When GePb₄C (P3m1) is calculated with LAK, the volume is 31.1 Å³/atom.
We ran HSEsol on BiSbTe₃ (P2/m) (+2% [010] uniaxial strain) and found that its computed smallest direct gap is 0.352 eV.
We ran GFN1-xTB (tight binding) on a 2D form of molybdenum diselenide (MoSe₂) (in-plane ε_xx = ε_yy = -1%) and found that its energy relative to the unstrained cell is 1.938 meV/atom and its mean in-plane stress, positive in tension is -0.960 N/m.
We ran DFT-PBEsol on ZnO (P42/mnm) (at 3 GPa) (remark: without LO-TO splitting) and found that its highest zone-center phonon frequency is 586 cm-1. As measured, ZnO (P63mc) at ambient pressure has a highest zone-centre phonon of 551.7 cm⁻¹ (single crystal, 10 K, inelastic neutron scattering).
When Pb₃MgS₂Se₂ (Cm) is calculated with DFT (LDA), the volume is 24.8 Å³/atom.
We ran DFT-PBE on Mn₁₂Re₁₂Mo₄W (I-43m) and found that its volume is 13.4 Å³/atom.
When MoWSTe₃ (P3m1) (biaxial ε_∥ = +1%, (0001) plane) is calculated with GW (G₀W₀@LDA) (remark: doubtful: the step to a band edge, which was taken from another method's bands, may not hold here), the computed band gap is 0.56 eV.
We ran DFT-HSE06 on Pb₃SeTe₂ (P-3m1) and found that its computed band gap is 0.96 eV.
When indium (In) (I4₁/amd) is calculated with vdW-DF-cx, the density of states within about 0.2 eV of the Fermi level is 0.546 states/eV per atom and the mean Fermi velocity is 12.87 10⁵ m/s.
We ran rev-vdW-DF2 on ReSSe (P-3m1) (on the lattice of NbSSe) (remark: doubtful) and found that its density of states within about 0.2 eV of the Fermi level is 1.079 states/eV per atom.
When In₃Cl₂I (P-6m2) is calculated with DFT-PBE, the formation energy is -0.72 eV/atom.
When In₂HgTe₄ (I-4) is calculated with DFT (LDA), the volume is 32.9 Å³/atom. In the lab, it shows a volume of 33.81 Å³/atom (diffraction).